Computed values

We ran DFT-LDA on D022 NbAl3 (space group I4/mmm) and found that its DOS within ~0.2 eV of EF is 0.160 states/eV per atom and its mean carrier speed at the Fermi energy is 2.959 10⁵ m/s. When ordered ScSe0.5S0.5 (space group R-3m, No. 166) is calculated with DFT (PBEsol), the DOS within ~0.2 eV of EF is 0.496 states/eV per atom, the mean carrier speed at the Fermi energy is 4.241 10⁵ m/s, the G_Hill is 50.36 GPa, the Hill Young's modulus EH is 129.0 GPa, the isotropically averaged Drude plasma energy is 4.041 eV and the free-carrier plasma energy in the ab plane is 4.541 eV. We ran optB86b-vdW on ordered Mg0.5Zn0.5Lu (space group Fm-3m, No. 225) and found that its DOS within ~0.2 eV of EF is 0.932 states/eV per atom and its mean carrier speed at the Fermi energy is 3.119 10⁵ m/s. We ran r2SCAN meta-GGA on Mo4ZnC2P (space group P-6m2) and found that its DOS within ~0.2 eV of EF is 0.446 states/eV per atom. When VW2CN2 (space group C2) (at 5 GPa) is calculated with HSE06 hybrid DFT, the DOS within ~0.2 eV of EF is 0.277 states/eV per atom. When TaWMo2N4 (space group Amm2) is calculated with HSEsol+SOC, the DOS within ~0.2 eV of EF is 0.330 states/eV per atom. We ran HSE12s on LaPt2Sb2Sr (space group P-3m1, No. 164) and found that its DOS within ~0.2 eV of EF is 0.254 states/eV per atom. When WC-type SZr (+1% (10-10) biaxial strain) is calculated with rMS-RPBEl, the DOS within ~0.2 eV of EF is 0.082 states/eV per atom, the strain energy is 2.691 meV/atom and the mean in-plane stress σ∥ (positive = tensile) is 2.589 GPa. We ran AM05 on rhombohedral LaFeO3 (space group R-3c) (-1.2% biaxial strain in the (0001) plane) and found that its DOS within ~0.2 eV of EF is 0.644 states/eV per atom, its spin polarization P close to the Fermi level is -51.24 % and its largest local magnetic moment (spin contribution) is 2.985 Bohr magnetons. Measurements on unstrained LaFeO3 (orthorhombic perovskite, Pnma) find an ordered moment of 4.6 μB (for Fe). We ran mBEEF on BFe (space group Cmcm, No. 63) and found that its DOS within ~0.2 eV of EF is 0.503 states/eV per atom, its mean carrier speed at the Fermi energy is 3.719 10⁵ m/s, its spin polarization P close to the Fermi level is -50.16 % and its largest local magnetic moment (spin contribution) is 1.924 Bohr magnetons. As measured, BFe (Pnma) has an ordered moment of 1.1 μB (for Fe, 4 K, magnetisation). We ran SG4 on CSc5 (space group R-3m, No. 166) and found that its DOS within ~0.2 eV of EF is 1.409 states/eV per atom. When Hf3NZr (space group Pm-3m, No. 221) is calculated with DFT (PBEsol), the DOS within ~0.2 eV of EF is 0.837 states/eV per atom, the G_Hill is 85.59 GPa, the Hill Young's modulus EH is 217.1 GPa, the C11 is 245.7 GPa, the C12 is 111.1 GPa and the C44 is 100.5 GPa. We ran DFT (PBEsol) on CrB4 (space group Immm) (+0.8% biaxial strain in the (001) plane) and found that its DOS within ~0.2 eV of EF is 0.111 states/eV per atom, its strain energy is 1.948 meV/atom and its mean in-plane stress σ∥ (positive = tensile) is 5.176 GPa. We ran DFT-LDA on C4Nb2SiTi (space group P3m1, No. 156) (+1.6% uniaxial deformation along [11-20]) and found that its DOS within ~0.2 eV of EF is 0.432 states/eV per atom. We ran LDA+SOC on IrO4Pd (space group Cmmm, No. 65) (+2.25% (001) biaxial strain) and found that its DOS within ~0.2 eV of EF is 0.817 states/eV per atom and its largest local magnetic moment (spin contribution) is 0.000 Bohr magnetons. We ran DFT (PBEsol) on AlHfInY (space group P4mm, No. 99) and found that its DOS within ~0.2 eV of EF is 0.905 states/eV per atom, its G_Hill is 46.07 GPa, its Hill Young's modulus EH is 117.1 GPa, its C11 is 125.8 GPa, its C12 is 52.36 GPa and its C13 is 71.72 GPa. We ran HISS on Au5Ge (space group C2/m, No. 12) (remark: doubtful: it relaxed to a cell whose proportions differ from the given one's by over 8%) and found that its DOS within ~0.2 eV of EF is 0.249 states/eV per atom. We ran N12 on ordered MoAs0.4P0.6 (space group P-6m2, No. 187) and found that its DOS within ~0.2 eV of EF is 0.438 states/eV per atom. We ran DFT (PBEsol) on Ag2P2Sr (space group I4/mmm, No. 139) and found that its DOS within ~0.2 eV of EF is 0.369 states/eV per atom, its isotropically averaged Drude plasma energy is 3.314 eV, its free-carrier plasma energy in the ab plane is 2.774 eV, its c-axis Drude plasma frequency is 4.190 eV, its (ρλ)_avg over directions is 20.34 10⁻¹⁶ Ω m² and its basal-plane ρλ is 34.60 10⁻¹⁶ Ω m². We ran optB88-vdW on Au2Cd3 (space group P-3m1, No. 164) and found that its DOS within ~0.2 eV of EF is 0.338 states/eV per atom, its G_Hill is 20.28 GPa, its Hill Young's modulus EH is 56.24 GPa, its C11 is 106.4 GPa, its C12 is 72.77 GPa and its C13 is 60.47 GPa. We ran optB86b-vdW on SbVZr (space group I4/mmm, No. 139) and found that its DOS within ~0.2 eV of EF is 0.632 states/eV per atom. We ran rVV10 on AlNTi2 (space group P63/mmc, No. 194) (-1% uniaxial deformation along [1-100]) and found that its DOS within ~0.2 eV of EF is 0.476 states/eV per atom. We ran r2SCAN meta-GGA on BaMoO6Sb (space group P312, No. 149) and found that its DOS within ~0.2 eV of EF is 0.291 states/eV per atom. When B4Sc3 (space group Immm, No. 71) is calculated with rSCAN, the DOS within ~0.2 eV of EF is 0.526 states/eV per atom.